Computed values

At the LDA level, orthorhombic BeZn3SeTeS2 (Pmm2) shows a formation energy per atom of -0.71 eV per atom. According to HSE06, tetragonal ordered RhZn0.5Mg0.5 (P4/mmm) has an elastic stiffness constant C13 of 113.3 GPa, an elastic stiffness constant C33 of 223.8 GPa, an elastic stiffness constant C44 of 92.69 GPa, a Poisson's ratio from the Hill-averaged bulk and shear moduli of 0.285, a polycrystalline P-wave velocity of 5.369 km s⁻¹ and a transverse wave speed c_T in a polycrystalline solid of 2.942 km s⁻¹. At the r²SCAN level, monoclinic Fr2Li3IBr4 (Cm) shows a maximum zone-centre phonon frequency ω_max of the modelled cell of 331.7 cm⁻¹ and a ΔE_mix vs. C2/m Fr2Li3I5 and C2/m Fr2Li3Br5 of 3.059 meV atom⁻¹. According to r2SCAN+D3(BJ), trigonal CaMgVI6 (P312) has a maximum site-projected spin moment of 2.790 μ_B. According to PBEsol, wurtzite ZnO (ε_[1-100] = -1%, uniaxial) has a lowest zone-center optical phonon frequency (negative if imaginary) of 87.04 cm⁻¹, an average lattice thermal conductivity at 300 K of 46.57 W m⁻¹ K⁻¹, a κ_lat ⊥ c at 300 K of 44.78 W m⁻¹ K⁻¹, a κ_L along the c axis at 300 K of 50.17 W m⁻¹ K⁻¹ and a direction-averaged lattice contribution to the thermal conductivity at 300 K with every element isotopically pure of 51.73 W m⁻¹ K⁻¹. When unstrained ZnO (P63mc) is measured, the thermal conductivity is 54 W/(m K) (single crystal, along c, 300 K). When unstrained ZnO (wurtzite, P63mc) is measured, the thermal conductivity is 0.54 W/(cm K) (approximate value) and the thermal conductivity is 60 W/(m K) (in the basal plane). According to r²SCAN, bcc Na (biaxially strained by -1.5% in the (111) plane) (remark: doubtful: the k-mesh, or the interpolation on it, may be too coarse) has a crystal density of 1.031 g/cm³, a longest Na bond length in the first coordination shell of 3.704 angstrom and a lattice strain perpendicular to the (111) planes of 1.223 %. In the lab, unstrained Na (bcc, Im-3m) shows a density of 0.97 g/cm³. According to OFR2, orthorhombic TaAl (Cmmm) has an electronic density of states near the Fermi level (within about 0.2 eV) of 0.360 states/eV per atom and an average electron speed at the Fermi level of 5.815 10⁵ m/s. At the PBEsol level, tetragonal ordered Ga0.5Al0.5Bi (I-42d) shows an elastic stiffness constant C44 of 27.23 GPa, a Poisson's ratio from the Hill-averaged bulk and shear moduli of 0.285, a polycrystalline P-wave velocity of 3.250 km s⁻¹, a transverse wave speed c_T in a polycrystalline solid of 1.781 km s⁻¹ and a Debye temperature from elastic constants of 186.4 K. According to PBEsol, orthorhombic NbSb2 (Immm) has an electronic density of states near the Fermi level (within about 0.2 eV) of 0.928 states/eV per atom. According to PET-OMat-S (machine-learned potential), monoclinic Co3Ag2Ni (C2/m) has a bulk modulus B_0 of 142 GPa. According to PBEsol, CaMg2NSb (P4/mmm) has a lowest zone-center optical phonon frequency (negative if imaginary) of 80.05 cm⁻¹. According to rMS-RPBEl, wurtzite ZnSe (P63mc) (ε_[11-20] = +1%, uniaxial) has a volume of 23.5 Å³ per atom. Experiment gives unstrained ZnSe (P63mc) a volume of 22.39 Å³/atom (diffraction). According to LDA, tetragonal SrCa2Cd (P4mm) (remark: doubtful) has an average electron speed at the Fermi level of 3.180 10⁵ m/s. At the PET-OMat-S (machine-learned potential) level, Sr4N2HI (R-3m) shows a formation energy per atom of -0.90 eV per atom. According to HSE06, rhombohedral Li4CaN2 (R-3m) (remark: doubtful: it includes the strain energy of another functional's geometry) has a formation energy per atom of -0.22 eV per atom. At the r2SCAN+D3(BJ)-ATM+SOC level, orthorhombic Bi2SiO5 (Cmc21) (ε_[100] = -2%, uniaxial) shows a volume of 13.7 Å³ per atom. At the HSE06 level, tetragonal In3AuSb4 (I-42m) shows an electronic density of states near the Fermi level (within about 0.2 eV) of 0.427 states/eV per atom. According to r²SCAN, CoAsS4 (C2/m) (remark: doubtful: it includes the strain energy of another functional's geometry) has a formation energy per atom of -0.28 eV per atom. According to PET-OMAD-S (machine-learned potential), In2Ga2AlAs5 (R3m) has a volume of 25.0 Å³ per atom. At the r²SCAN level, LaRh2Li4 (I4/mmm) shows a volume of 16.1 Å³ per atom. At the r2SCAN+rVV10 level, trigonal Hg5MnSe2Te4 (P3m1) (remark: not the ground state) shows a volume of 32.2 Å³ per atom. According to PET-OMat-S (machine-learned potential), monoclinic Ca4Pd4LiZn (C2/m) (remark: without LO-TO splitting) has a highest phonon wavenumber at q = 0 (without LO–TO splitting) of 368 cm⁻¹. At the PBEsol level, tetragonal ZnTiN2 (I-42d) (biaxially strained by +1.5% in the (001) plane) shows an energy relative to the unstrained structure of 2.375 meV atom⁻¹ and an average of the two in-plane principal stresses (tension taken as positive) of 2.325 GPa. At the vdW-DF-C09 level, trigonal RbHgScF6 (P312) (ε_[11-20] = -2.4%, uniaxial) shows a calculated min. direct gap of 3.680 eV.